According to PET-OMat-S (machine-learned potential), trigonal Mn₂PI (P3m1) (remark: not the ground state; doubtful: it relaxed to a cell whose proportions differ from the given one's by over 8%) has a shear modulus (Hill average) of 4.40 GPa, a Young's modulus (Hill average) of 12.20 GPa, an elastic constant C11 of 29.21 GPa, an elastic constant C12 of 14.66 GPa, an elastic constant C13 of 7.78 GPa and an elastic constant C33 of 43.14 GPa.

At the DFT-LDA level, tetragonal TiNbN₂ (P4/mmm) (+0.8% isotropic strain within the (110) plane) shows a density of states within about 0.2 eV of the Fermi level of 0.467 states/eV per atom, an energy relative to the unstrained cell of 2.986 meV/atom and a mean in-plane stress, positive in tension of 6.394 GPa.

At the PET-MAD-S 1.6 (machine-learned potential) level, rhombohedral TiVSi₂ (R-3m) shows an elastic constant C44 of 112.6 GPa, a Poisson's ratio (Hill average) of 0.296, a longitudinal speed of sound in a polycrystal of 6.982 km/s, a transverse speed of sound in a polycrystal of 3.756 km/s and an elastic Debye temperature of 503.8 K.

At the HSE06 hybrid DFT level, tetragonal ordered Sn₀.₂₅Si₀.₇₅ (P-4m2) (+2% isotropic strain within the (110) plane) shows a computed smallest direct gap of 1.012 eV.

At the DFT (PBEsol) level, trigonal ScInGa₂O₆ (P-3m1) (remark: doubtful: it includes the strain energy of another functional's geometry) shows a formation energy of -2.26 eV per atom.

At the PET-MAD-S 1.6 (machine-learned potential) level, rhombohedral SrMgS₂ (R-3m) shows a shear modulus (Hill average) of 37.73 GPa, a Young's modulus (Hill average) of 94.28 GPa, an elastic constant C11 of 107.0 GPa, an elastic constant C12 of 41.49 GPa, an elastic constant C13 of 37.74 GPa and an elastic constant C33 of 116.4 GPa.

According to MACE-MPA-0 (machine-learned potential), tetragonal Mn₂CoCuSb₂ (P-4m2) has a shear modulus (Hill average) of 43.84 GPa, a Young's modulus (Hill average) of 112.4 GPa, an elastic constant C11 of 157.2 GPa, an elastic constant C12 of 53.15 GPa, an elastic constant C13 of 59.18 GPa and an elastic constant C33 of 120.2 GPa.

According to RPBE, η-Hf₃N₂ (R-3m) (+2% strain along the [0001] axis, no transverse cell relaxation) has a computed band gap of 0.00 eV.

According to DFT (PBEsol), rhombohedral PtCrO₂ (R-3m) (same cell size and shape as PtCoO₂) has a computed band gap of 0.00 eV.

According to MACE-MPA-0 (machine-learned potential), tetragonal Co₂HfPt₂ (I4/mmm) has a formation energy of -0.40 eV per atom.

At the PET-MAD-S 1.6 (machine-learned potential) level, hexagonal ordered Ta₀.₅Nb₀.₅N (P-6m2) (+3% isotropic strain within the (11-20) plane) (remark: without LO-TO splitting) shows a highest zone-center phonon frequency of 600 cm⁻¹.

At the GW (G0W0 from PBE) level, GeSiO4 (Cmmm) (-0.75% uniaxial strain along [100]) shows a computed smallest direct gap of 5.599 eV.

According to r2SCAN meta-GGA, Ga2AlAsSb2 (P3m1) (+1.5% biaxial strain in the (0001) plane) has an energy relative to the unstrained cell of 4.784 meV/atom and a mean in-plane stress, positive in tension of 1.833 GPa.

At the DFT-LDA level, cubic ordered Sn₀.₅Ge₀.₅ (F-43m) (remark: without LO-TO splitting) shows a highest zone-center phonon frequency of 232 cm⁻¹.

According to PBE+D3(BJ), WNbS4 (P-6m2) has a computed band gap of 0.00 eV.

According to r2SCAN meta-GGA, rhombohedral ZnCdGaSc₃O₈ (R3m) has a volume of 12.1 Å³ per atom.

According to DFT (PBEsol), orthorhombic AsTaO₄ (Cmmm) has a computed band gap of 0.75 eV.

At the GFN1-xTB (tight binding) level, hexagonal ordered W₀.₅Mo₀.₅S₂ (P-6m2) (-2% isotropic strain within the (0001) plane) (remark: doubtful: it relaxed to a cell whose proportions differ from the given one's by over 8%) shows an energy relative to the unstrained cell of 9.567 meV/atom and a mean in-plane stress, positive in tension of -4.590 GPa.

At the DFT (PBEsol) level, monoclinic ZrVSiGe (Pm) shows a formation energy of -0.54 eV per atom.

At the DFT (PBE) level, orthorhombic RuAg (Cmmm) (remark: doubtful: it includes the strain energy of another functional's geometry) shows a formation energy of 0.66 eV per atom.

According to DFT (PBE), GaAlP2 (P-4m2) (+0.5% biaxial strain in the (001) plane) has a volume of 21.0 Å³ per atom.

Experimentally, GeTe (R3m) has an optical gap of 0.8 eV (crystalline, approximate absorption edge, probably Burstein-shifted above the true gap). At the GW (G0W0 from LDA) level, hexagonal GeTe (P6₃mc) shows a computed band gap of 0.45 eV.

At the PBE+U level, triclinic SrCr₂As₂O₈ (P1) shows a lattice constant a of 5.334 Å, a lattice constant b of 5.343 Å and a lattice constant c of 8.214 Å.

Experiment gives Ag2O (Pn-3m) a volume of 17.98 Å³/atom (diffraction). At the PBE+D3 level, cubic Ag₂O shows a volume of 18.5 Å³ per atom.

At the DFT-LDA level, monoclinic ordered TiSe₀.₇₅Te₁.₂₅ (Pm) (same cell size and shape as Mo₄Se₃Te₅) shows a density of states within about 0.4 eV of the Fermi level of 0.523 states/eV per atom.

At the SevenNet-l3i5 (machine-learned potential) level, ZrSi7C8 (R3m) shows a formation energy of -0.16 eV per atom.

According to PET-MAD-S 1.6 (machine-learned potential), an isolated sheet of HfTiSe₂Te₂ (biaxially strained in plane by -2%) has an energy relative to the unstrained cell of 7.825 meV/atom and a mean in-plane stress, positive in tension of -1.608 N/m.

At the DFT (PBE) level, orthorhombic CoPt₃Si₈ (Pmmm) shows a computed band gap of 0.00 eV.

According to DFT (PBE), orthorhombic PdNiGeSi (Pmc2₁) (-1% isotropic strain within the (001) plane) has a density of states within about 0.2 eV of the Fermi level of 0.288 states/eV per atom, an energy relative to the unstrained cell of 1.654 meV/atom and a mean in-plane stress, positive in tension of -1.873 GPa.

According to DFT (PBE), Ni2GeSi (Pmc21) (+2.25% shear strain between [010] and [001]) has a density of states within about 0.2 eV of the Fermi level of 0.306 states/eV per atom, an energy relative to the unstrained cell of 2.357 meV/atom and a shear stress of 2.583 GPa.

At the DFT (PBEsol) level, rhombohedral ordered Mg₀.₅Zn₀.₅O (R-3m) shows an energy relative to the Cm structure of -3.70 meV/atom.

Experimentally, Ga1.5Al0.5O3 (alloy, monoclinic beta, C2/m) has a band gap of 5.15 eV (film, XPS energy loss onset). According to mBJ, monoclinic ordered Ga₁.₅Al₀.₅O₃ (Cm) has a computed band gap of 4.53 eV.